When ScY2BN4 (space group Cm, No. 8) is calculated with revPBE (remark: doubtful: it includes the strain energy of another functional's geometry), the formation energy is -1.3 eV atom⁻¹.

We ran DFT-LDA on VSe2 (vanadium diselenide) (space group P-3m1, No. 164) (remark: not the ground state) and found that its volume is 18 A^3/atom.

We ran PET-OMat-S+D3(BJ) (machine-learned potential) on GaSb3Se2Te4 (space group Pm, No. 6) (remark: without LO-TO splitting) and found that its ω_max(Γ) is 182 cm^-1.

When hexagonal niobium diboride is calculated with SCAN, the density of electronic states g(E) within roughly 0.2 eV on either side of the Fermi level is 0.316 states/eV per atom and the average band velocity magnitude at E_F is 8.609 10⁵ m/s.

We ran PET-OMat-S (machine-learned potential) on NbMoAl10 (space group P312) and found that its volume is 16 A^3/atom.

When ordered Mg0.5Cd0.25Zn0.25O (space group Pm, No. 6) ((001) plane strained biaxially by -0.8%) is calculated with r2SCAN meta-GGA, the calculated E_gap is 1.7 eV.

When Al3N2P (space group P3m1, No. 156) is calculated with RPBE, the formation energy is -0.8 eV atom⁻¹.

When MgZnSeTe (space group R3m) is calculated with DFT (PBEsol), the calculated E_gap is 1.5 eV.

When PtHf4C4Sn (space group P3m1, No. 156) is calculated with r2SCAN meta-GGA, the D_calc is 10.24 g/cm3, the mean nearest-neighbour distance is 2.194 Å, the unit-cell parameter a is 3.610 Å, the c lattice constant is 15.46 Å and the mean first-shell distance ⟨R⟩ for the Hf site is 2.252 Å.

Measurements on SbOF (Pnma) find a volume of 16.62 Å³/atom (diffraction). When SbOF (antimony(III) oxyfluoride) (space group P21/c, No. 14) is calculated with PBEsol+D3, the volume is 15 A^3/atom.

We ran r2SCAN meta-GGA on Nb2N (diniobium nitride) (space group P-3m1, No. 164) and found that its density of electronic states g(E) within roughly 0.2 eV on either side of the Fermi level is 0.401 states/eV per atom and its average band velocity magnitude at E_F is 6.253 10⁵ m/s.

When AuPd (space group R-3m, No. 166) ((0001) plane strained biaxially by +1%) is calculated with PET-MAD-S 1.6 (machine-learned potential), the energy difference ΔE with respect to the unstrained lattice is 1.765 meV atom⁻¹ and the average in-plane stress (σ_xx + σ_yy)/2 (tensile > 0) is 1.699 GPa.

We ran vdW-DF-cx on Ge2OF2 (space group C2/m, No. 12) ((001) plane strained biaxially by -1.5%) and found that its calculated E_gap is 3.0 eV.

We ran DFT (PBEsol) on a sheet of InScSe3 (remark: doubtful) and found that its electron affinity (EA) is 4.7 eV.

When NaScAl4 (space group Pm) is calculated with PET-MAD-S 1.6 (machine-learned potential), the K_0 is 62 GPa.

When Al2Au2Th (space group P4/nmm, No. 129) ((110) plane strained biaxially by -0.75%) is calculated with r2SCAN meta-GGA (remark: without LO-TO splitting), the ω_max(Γ) is 343 cm^-1.

Experimentally, Fe0.5Ni0.5 (alloy, Fm-3m) has a saturation moment per atom of 1.56 μB (single crystal, 300 K, disordered, volume magnetization). When tetrataenite (FeNi) is calculated with LAK, the total magnetic moment per atom is 1.8 μB/atom.

We ran LAK on Ti4NbN5 (space group C2/m) (+2.25% biaxial strain in the (100) plane) and found that its density of electronic states g(E) within roughly 0.2 eV on either side of the Fermi level is 0.437 states/eV per atom.

When TaZrSi2 (space group Pm, No. 6) is calculated with MACE-MPA-0 (machine-learned potential), the K_0 is 173 GPa.

When a sheet of Pb3SO6 is calculated with PBE0@PBE, the E_vac − E_VBM is 7.1 eV.

When ordered Ga0.5Al0.5N (space group P3m1, No. 156) (uniaxial strain ε = -1.5% along [0001]) is calculated with PET-OMat-S (machine-learned potential), the lowest zone-center optical phonon frequency (negative if imaginary) is 184.1 cm^-1.

When NaScMn4As4 (space group C2/m) (+1% biaxial strain in the (010) plane) is calculated with DFT (PBEsol), the unit-cell parameter a is 11.46 Å, the lattice parameter b is 3.801 Å, the c lattice constant is 7.628 Å, the D_calc is 6.222 g/cm3, the mean nearest-neighbour distance is 2.470 Å and the shortest As–neighbor distance in the first coordination shell is 2.343 Å.

We ran rev-vdW-DF2 on SrZrO3 (strontium zirconate) (space group Pnma, No. 62) (uniaxial strain ε = +0.75% along [010]) and found that its electron band mass is 0.63 m_e.

We ran DFT (PBEsol) on AlVScC (space group P-6m2, No. 187) and found that its formation energy is -0.5 eV atom⁻¹.

When NaNO2 (Imm2) is measured, the volume is 13.83 Å³/atom (diffraction). When NaNO2 (space group Imm2) is calculated with WC, the volume is 14 A^3/atom.

When MgGeN2 (magnesium germanium nitride) (space group P21/c, No. 14) ((010) plane strained biaxially by +2%) is calculated with RPBE, the electron band mass is 0.23 m_e.

When WNa3N3 (space group Cc, No. 9) ((010) plane strained biaxially by +1%) is calculated with PBE0@PBE, the calculated E_gap is 3.5 eV.

We ran r2SCAN+rVV10 on ordered PdNiSi0.5Ge1.5 (space group Pm, No. 6) ((001) plane strained biaxially by -2%) and found that its density of electronic states g(E) within roughly 0.2 eV on either side of the Fermi level is 0.331 states/eV per atom.

We ran DFT (PBE) on Fe3Mo3ZrSi6 (space group Cmm2, No. 35) (remark: not the ground state) and found that its total magnetic moment per atom is 0.5 μB/atom.

When ordered CuIn0.5Ga0.5O2 (space group P-3m1, No. 164) (uniaxial strain ε = -1.2% along [1-100]) is calculated with MACE-MPA-0 (machine-learned potential) (remark: without LO-TO splitting), the ω_max(Γ) is 659 cm^-1.

We ran rigid-ion Morse (force field) on ordered Ca0.5Ba0.5SnO3 (space group P4/mmm, No. 123) and found that its VRH shear modulus G is 89.58 GPa, its polycrystalline Young's modulus (Hill) is 225.5 GPa, its C11 is 283.1 GPa, its C12 is 96.58 GPa, its C13 is 89.29 GPa and its C33 is 286.3 GPa.

We ran PET-OMat-S (machine-learned potential) on SnSi11 (space group P-4m2, No. 115) ((001) biaxial strain, ε_∥ = +3%, ε_⊥ = 0) and found that its lowest zone-center optical phonon frequency (negative if imaginary) is 70.08 cm^-1.